ordered W0.5Mo0.5S0.5Se1.5 (space group P3m1), point defect P_{Se} (site 3 of 3), 1-in-12 doping, with -2% equibiaxial strain parallel to (0001); r²SCAN+rVV10 (remark: doubtful: it includes the strain energy of another functional's geometry); substitution energy E_sub 1.34 eV
ordered In0.5Ga0.5Te (space group R-3m), (11-20) face, 8.5 Å slab; LDA (VWN) (remark: doubtful: it includes the strain energy of another functional's geometry); surface energy per unit area 0.41 J m-2
zinc-blende GaSb (space group F-43m), (110) face, 11.0 Å slab; PBE; electron affinity (EA) 4.06 eV [observed: electron affinity 4.06 eV (single crystal, (110) face, photoelectric threshold minus gap)]
NiZnSn2, film, in (10-10) orientation,, approximately 7 Å thick, with In on the outermost Sn sites; MS2; work function Φ 3.93 eV
TiMoSi4 (space group F222), (110) face, 6.1 Å slab; PBE; average DOS within approximately ±0.2 eV of the Fermi level 0.619 states/eV per atom
YScInN3 (space group I4mm), (110) face, 7.0 Å slab; r2SCAN; calculated VBM–CBM gap 1.19 eV
GaAlO3 (space group Pmn21), (100) face, 10.7 Å slab; MACE-MPA-0 (machine-learned potential) (remark: doubtful: the cells may differ in a second way, such as a distortion that only some of them made, so their differences needn't come from the stated change); surface energy per unit area 1.04 J m-2
NbVO5 (space group Cm), (010) face, 7.4 Å slab; PBE; electron affinity (EA) 4.87 eV
ordered Mg0.5Zn0.5O (space group P3m1), neutral point defect Mg_{i}, 36-atom supercell at +2% (0001) epitaxial strain; PBEsol; greatest distance moved by any host atom 1.200 Å
Ca4Cl5F3 (space group P-43m); PET-MAD-S 1.6 (machine-learned potential); Γ-point frequency of the computational cell's topmost phonon branch 291.8 cm-1
SnGeSe4 (space group P-3m1), Ga substituting for Sn, 1 in 4; PBE+D3(BJ); unit-cell parameter a 3.733 Å; c lattice constant 11.29 Å; doped-site bond distance d_avg, averaged over the 6 nearest neighbours 2.612 Å; ΔV_atom/V_atom -3.749 %
alpha-Si3N4; LDA; me* 0.70 m_e [observed: Si3N4 (amorphous): electron mass 0.5 m_e (film, approximate value)]
L12 AuCu3 (space group Pm-3m), (111) surface, 6.5 Å film; PBE (remark: doubtful: it includes the strain energy of another functional's geometry); surface energy per unit area 1.07 J m-2
Hf3Co2Si3 (space group Cmcm); r²SCAN+rVV10; E_f -0.84 eV per atom
orthorhombic ZnGeN2; PET-MAD-S 1.6 (machine-learned potential); E_f -0.38 eV per atom
M'-YTaO4; HSE06; calculated VBM–CBM gap 5.60 eV [observed: optical gap 5.1 eV (at an unstated temperature, from absorption and luminescence, on a powder)]
Cd2ZnS3 (space group P3m1), point defect Al_{Zn}, 1 out of 4; LDA; substitution energy E_sub 0.32 eV
AlCu (space group P-6m2), (11-20) face, 6.9 Å slab; vdW-DF-cx (remark: doubtful: it includes the strain energy of another functional's geometry); surface energy per unit area 1.57 J m-2
orthorhombic CuTe, two-dimensional (2D) nanosheet, thickness of 4 layers; rVV10; average DOS within approximately ±0.2 eV of the Fermi level 0.431 states/eV per atom
TaIrSi (space group Pnma); PBE; average DOS within approximately ±0.4 eV of the Fermi level 0.330 states/eV per atom
ordered In0.6Ga0.4P0.6As0.4 (space group Cm), (010) face, 8.3 Å slab; PBE; ionization energy 5.10 eV
ordered CoNiHf0.5Zr0.5Si2 (space group C222); MACE-MPA-0 (machine-learned potential); bulk modulus 174 GPa
rock-salt ZrN, (001) face, 6.9 Å slab; optB88-vdW; average DOS within approximately ±0.2 eV of the Fermi level 0.374 states/eV per atom
CoCuSi2 (space group Pmn21), (100) surface, 5.1 Å film; PBEsol; avg. NN distance rNN 2.237 Å; slab thickness d between the centres of the outermost atoms 3.451 Å; minimum nearest-neighbour distance 2.187 Å
HfGeSi4N8 (space group I-4); PET-OMat-S (machine-learned potential); E_f -0.91 eV per atom
Ge2SSe (space group P21/m); LDA; calculated smallest direct gap 0.821 eV [observed: Ge2SSe (alloy, Pnma): smallest direct gap 1.38 eV (polarised absorption and photoreflectance)]
Sn3S2Te3Se, two-dimensional (2D) nanosheet; PET-OMat-S (machine-learned potential) (remark: doubtful: the cell and its end members may not have kept one structure); E_mix (reference: Sn3S2Se4 and Sn3S2Te4 sheets of the same type) -2.447 meV atom⁻¹
TiMoP2 (space group Imm2); r2SCAN; volume per atom 14.7 A^3/atom
NiPtAs4 (space group P21/c), point defect Ge_{As} (next to 1 As, 2 Ni and 1 Pt), 1 out of 16; PBE; average DOS within approximately ±0.4 eV of the Fermi level 0.245 states/eV per atom
TaSnS2Se2 (space group Pm), two-dimensional (2D) nanosheet, 1-layer slab; r²SCAN+SOC; average DOS within approximately ±0.2 eV of the Fermi level 0.410 states/eV per atom
ZnTe (space group F-43m), neutral point defect Zn_{Te}, 32-atom supercell; PBE; average displacement of first-nearest-neighbor atoms away from the defect site -0.081 Å; greatest distance moved by any host atom 0.081 Å
WSe2 (space group P63/mmc), neutral point defect Se_{i}, 24-atom supercell at -1.2% (0001) epitaxial strain; PBE; calculated gap between the highest occupied and lowest unoccupied levels 0.000 eV